| crystal | space group | system | theory | volume per atom [Å^3/atom] | measured |
|---|---|---|---|---|---|
| HgZnCdSe3 | Cc | -1% uniaxial strain along [010] | r2SCAN+D3(BJ)-ATM | 26.4 | - |
| CTe$_{2}$ | Ibam | - | rVV10 | 33.2 | - |
| Cu$_{3}$Ga | Pm$\bar{3}$m | - | LAK | 12.9 | - |
| AgAlTa$_{2}$ | I4/mmm | - | r2SCAN | 16.9 | - |
| CoNb$_{4}$PdTi$_{6}$ | I4/mmm | +1.5% equibiaxial strain in (110) | LDA | 15.6 | - |
| Ga$_{2}$O$_{5}$Zn$_{2}$ | R3m | -3% equibiaxial strain in (10$\bar{1}$0) | HSE06 | 10.7 | - |
| ordered Ta$_{0.5}$Nb$_{0.5}$OBr$_{2}$I | Cm | - | HSE06+D3(BJ) | 26.7 | - |
| antiperovskite BiMg$_{3}$N | - | at a pressure of 5 GPa | GAM | 16.9 | - |
| CaPtSiGe2 | I4mm | - | LDA | 18.5 | - |
| AuIn$_{5}$ | P4/mmm | - | HSE06 | 24.8 | - |
| Se$_{2}$Te$_{4}$W$_{3}$ | P$\bar{6}$m2 | uniaxial strain ε = -0.8% along [0001] | rVV10 | 25.3 | - |
| BaCaGa | P4/nmm | - | PET-OMAD-S (machine-learned potential) | 34.1 | - |
| La4Ru4Si3Ge | I4mm | at 0.5 GPa | r2SCAN | 21.6 | - |
| MoSeTe | R3m | +1.5% equibiaxial strain in (0001) | vdW-DF-cx | 22.6 | - |
| Co2Si | Fm-3m | - | r2SCAN | 11.9 | Co2Si (Pnma): volume = 10.89 Å³/atom (diffraction) |
| Au$_{2}$GaY$_{3}$ | P4/mmm | - | MACE-MPA-0 (machine-learned potential) | 23.4 | - |
| CsMgAgS2 | Cmme | - | SevenNet-0 (machine-learned potential) | 28.6 | - |
| Sc3AlN4 | Pm-3m | - | WC | 10.6 | - |
| CuGa$_{2}$Ti$_{2}$Zr | I4/mmm | - | HISS | 16.1 | - |
| MgIrAgIn | F-43m | - | MACE-MPA-0 (machine-learned potential) | 17.4 | - |
| I$_{2}$Zn | P$\bar{3}$m1 | - | r2SCAN+D3(BJ) | 32.0 | - |
| PtSc$_{3}$Si$_{2}$Zn$_{3}$ | P$\bar{6}$2m | - | r2SCAN+SOC | 16.8 | - |
| Br$_{6}$CsW | R$\bar{3}$m | - | LDA | 28.9 | - |
| CaAuF5 | P-1 | -0.5% biaxial strain in the (001) plane | PBEsol | 17.4 | - |